Calculated properties

Within DFT (LDA), trigonal Al3PAsSb (P3m1) is found to have a volume of 23.6 Å³/atom.
monoclinic Co2PtNiSi4 (Pm) (uniaxial strain ε = -2.4% along [010]) was studied in SevenNet-l3i5 (machine-learned potential), where its volume equals 12.7 Å³/atom.
Within PET-OMat-S (machine-learned potential), monoclinic InGa5N6 (Cm) ((001) plane strained biaxially by -1%) is found to have a volume of 12.3 Å³/atom.
MgS3 (P-421m) was studied in WC, where its volume equals 21.7 Å³/atom.
Within DFT-PBE, rhombohedral TaVMoC2 (R3m) is found to have a volume of 11.6 Å³/atom.
trigonal PbTaCSn (P3m1) was studied in DFT-PBEsol, where its volume equals 21.2 Å³/atom.
Within vdW-DF, orthorhombic Ag2InAl3 (Fmm2) is found to have a volume of 20.7 Å³/atom.
Within DFT-PBE, tetragonal titania (TiO2) (P42/nmc) is found to have a volume of 10.2 Å³/atom. Experimentally, TiO2 (P42/mnm) has a volume of 10.39 Å³/atom (300 K, diffraction).
ZnGeO3 (Pnma) was studied in DFT-r2SCAN, where its volume equals 9.3 Å³/atom.
Within DFT-PBE, TiAlN (P31m) is found to have a volume of 11.8 Å³/atom.
triclinic Ba4SrV5O15 (P1) was studied in PBE+U, where its volume equals 13.4 Å³/atom.
trigonal CdZnSSe (P3m1) ((0001) plane strained biaxially by -0.75%) was studied in DFT-PBEsol, where its volume equals 23.3 Å³/atom.
trigonal In3GaTe2Se2 (P3m1) ((0001) plane strained biaxially by +2.4%) was studied in rev-vdW-DF2, where its volume equals 32.8 Å³/atom.
orthorhombic Cd4SeTe3 (Pmm2) ((100) plane strained biaxially by -1.5%) was studied in DFT-PBEsol, where its volume equals 32.1 Å³/atom.
trigonal Bi8Se3S (P3m1) (uniaxial strain ε = +1.6% along [0001]) was studied in PET-OMAD-S (machine-learned potential), where its volume equals 29.8 Å³/atom.
zinc-blende InP (F-43m) was studied in PBE+D3, where its volume equals 26.2 Å³/atom. Experimentally, InP (F-43m) has a volume of 25.27 Å³/atom (diffraction).
trigonal selenium was studied in r²SCAN+D3(BJ), where its volume equals 27.1 Å³/atom. As measured, Se (P3121) has a volume of 27.10 Å³/atom (diffraction).
rock-salt aluminium phosphide was studied in DFT-PBEsol, where its volume equals 16.0 Å³/atom.
Within GFN1-xTB (tight binding), cubic Sn7Ge (P-43m) ((110) plane strained biaxially by +0.75%) is found to have a volume of 32.9 Å³/atom.
Within rigid-ion Morse (force field), hexagonal neodymia ((0001) plane strained biaxially by +1%) is found to have a volume of 15.8 Å³/atom. Experiment gives unstrained Nd2O3 (P321) a volume of 15.35 Å³/atom (diffraction).
Within DFT-PBEsol, AgCoO2 (R-3m) is found to have a volume of 10.4 Å³/atom.
omega-Nb (P6/mmm) was studied in DFT-PBEsol, where its volume equals 17.8 Å³/atom. Experiment gives Nb (Im-3m) a volume of 18.56 Å³/atom (diffraction).
Zn7SSe6 (Imm2) (+2.4% uniaxial strain along [100]) was studied in Stillinger-Weber (force field), where its volume equals 22.6 Å³/atom.
ZrSn4S8Se2 (P3m1) (+1.5% biaxial strain in the (0001) plane) was studied in PBE+D3(BJ), where its volume equals 23.4 Å³/atom.